crystal & symmetry & case & method & remark & result & expt. \\
\hline
HfClI$_{3}$ & P6$_{3}$mc & - & B1WC & - & calculated direct gap E$_{g}$,dir 4.198 eV & - \\
krypton & Fm-3m & at 4 gigapascals & HISS & - & calculated direct gap E$_{g}$,dir 9.630 eV; hole conductivity effective mass (directional harmonic mean) 1.129 m_0 & Kr (solid, Fm-3m) at ambient pressure: band gap 11.61 eV \\
C$_{8}$H$_{12}$N$_{4}$ & P-1 & at 0.5 gigapascals & DD-r2SCANH & - & calculated direct gap E$_{g}$,dir 7.379 eV & - \\
Sn$_{4}$Se$_{3}$Te & - & freestanding sheet, strained +0.75% along both in-plane axes & GW (G0W0@r2SCAN) & - & calculated direct gap E$_{g}$,dir 2.175 eV & - \\
pyrochlore lanthanum zirconium oxide & - & +2.4% (111) biaxial strain & RS-DDH & - & calculated direct gap E$_{g}$,dir 6.117 eV & - \\
PdSrCl$_{6}$ & R-3m & - & r2SCAN0 & - & calculated direct gap E$_{g}$,dir 2.817 eV & - \\
Hg$_{4}$MgS$_{2}$Se$_{3}$ & R3m & -2.25% (0001) biaxial strain & HSE & - & calculated direct gap E$_{g}$,dir 0.321 eV & - \\
defect chalcopyrite mercury selenogallate & - & +2% axial strain in the [001] direction & HSE06@PBE & - & calculated direct gap E$_{g}$,dir 1.757 eV & unstrained HgGa2Se4 (thiogallate, I-4): smallest direct gap 1.95 eV (300 K, optical) \\
Hf$_{2}$CaBa$_{3}$S$_{8}$ & P-3m1 & - & vdW-DF-cx & - & calculated direct gap E$_{g}$,dir 2.279 eV & - \\
CdTiO3 & Pna21 & -2.25% biaxial strain in the (010) plane, other dimensions held & GGA-PBEsol & - & calculated direct gap E$_{g}$,dir 2.282 eV & unstrained CdTiO3 (Pnma): band gap 2.8 eV (powder, diffuse reflectance) \\
In$_{2}$Zn$_{5}$S$_{8}$ & I-4m2 & +1.6% strain along the [110] axis, no transverse cell relaxation & HSE & - & calculated direct gap E$_{g}$,dir 2.587 eV; hole conductivity effective mass (directional harmonic mean) 0.617 m_0; strain energy per atom 1.152 meV atom⁻¹; uniaxial normal stress (compression negative) 1.187 GPa & unstrained In2Zn5S8 (P3m1): band gap 2.88 eV (powder, diffuse reflectance) \\
C3S & I4/mcm & - & mBJ & - & calculated direct gap E$_{g}$,dir 5.728 eV & - \\
C$_{4}$H$_{4}$GaI$_{3}$N$_{2}$ & P-1 & +0.8% (001) biaxial strain & HSE12s+SOC & - & calculated direct gap E$_{g}$,dir 3.207 eV & - \\
ZrLa$_{2}$PbO$_{6}$ & R32 & - & GW (G0W0@PBE) & - & calculated direct gap E$_{g}$,dir 2.514 eV & - \\
Sc$_{2}$Na$_{2}$As$_{2}$O & I4/mmm & +3.6% strain along the [001] axis, no transverse cell relaxation & HSE & doubtful & calculated direct gap E$_{g}$,dir 0.277 eV & - \\
Li$_{2}$Ge$_{2}$S$_{3}$ & C2/m & - & GGA-PBEsol & - & calculated direct gap E$_{g}$,dir 0.860 eV & - \\
SnCdSe2 & P3m1 & - & HSE & - & calculated direct gap E$_{g}$,dir 1.185 eV & - \\
Mo$_{4}$MgCa$_{3}$O$_{16}$ & C2 & - & LDA & - & calculated direct gap E$_{g}$,dir 2.688 eV & - \\
Bi$_{2}$LaO$_{4}$Cl & P4/mmm & - & HSE & - & calculated direct gap E$_{g}$,dir 2.835 eV & Bi2LaO4Cl (P21/c): band gap 2.79 eV (powder, optical absorption edge) \\
InAl3P2SbAs & Cm & - & HSE & - & calculated direct gap E$_{g}$,dir 1.612 eV; hole conductivity effective mass (directional harmonic mean) 0.253 m_0 & - \\
LaPS & Pnma & -1.5% axial strain in the [100] direction & r2SCANh & - & calculated direct gap E$_{g}$,dir 1.407 eV & - \\
Sn$_{2}$Pb$_{3}$Se$_{5}$ & I4/mmm & - & r²SCAN & doubtful: the gap is so narrow that the bands may be crossed or inverted & calculated direct gap E$_{g}$,dir 0.051 eV & - \\
C$_{10}$H$_{8}$BrN$_{3}$O$_{2}$ & P2$_{1}$/m & +1% (001) biaxial strain & HSE06+D3(BJ) & - & calculated direct gap E$_{g}$,dir 3.372 eV & - \\
C$_{5}$H$_{3}$Br$_{2}$N & Fmm2 & - & evGW@r2SCAN & - & calculated direct gap E$_{g}$,dir 7.061 eV & - \\
RbCs$_{2}$AsF$_{6}$ & Fm-3m & under biaxial strain of +2.4% in the (110) plane, other dimensions fixed & HSE & - & calculated direct gap E$_{g}$,dir 5.781 eV; strain energy per atom 3.747 meV atom⁻¹; mean biaxial stress (tension positive) 1.373 GPa & - \\
Rb$_{2}$GeSb$_{2}$ & Ibam & - & DD-RSH-CAM & - & calculated direct gap E$_{g}$,dir 1.369 eV & - \\
C$_{2}$H$_{4}$N$_{2}$Se$_{2}$ & P2$_{1}$/c & - & r²SCAN & - & calculated direct gap E$_{g}$,dir 1.975 eV & - \\
GaAlN$_{2}$ & P3m1 & +1.2% axial strain in the [11-20] direction & SCAN0 & - & calculated direct gap E$_{g}$,dir 4.698 eV & - \\
Mg5PbSSe5 & R3 & - & HSE & - & calculated direct gap E$_{g}$,dir 2.873 eV & - \\
Mo$_{2}$W$_{2}$SeTe$_{7}$ & P3m1 & -1% axial strain in the [1-100] direction & evGW0@PBEsol & - & calculated direct gap E$_{g}$,dir 0.983 eV & - \\
In2Al2PSb3 & P-4m2 & - & r2SCANh & - & calculated direct gap E$_{g}$,dir 1.266 eV & - \\
tetragonal tungstia & P4/ncc & -1.5% axial strain in the [001] direction & HSE & doubtful: the cell's symmetry or starting geometry may have kept it from a lower structure & calculated direct gap E$_{g}$,dir 1.698 eV; median of the optical transition energies 5.621 eV & unstrained WO3 (P21/c): smallest direct gap 3.5 eV (direct optical gap, photoelectrochemical) \\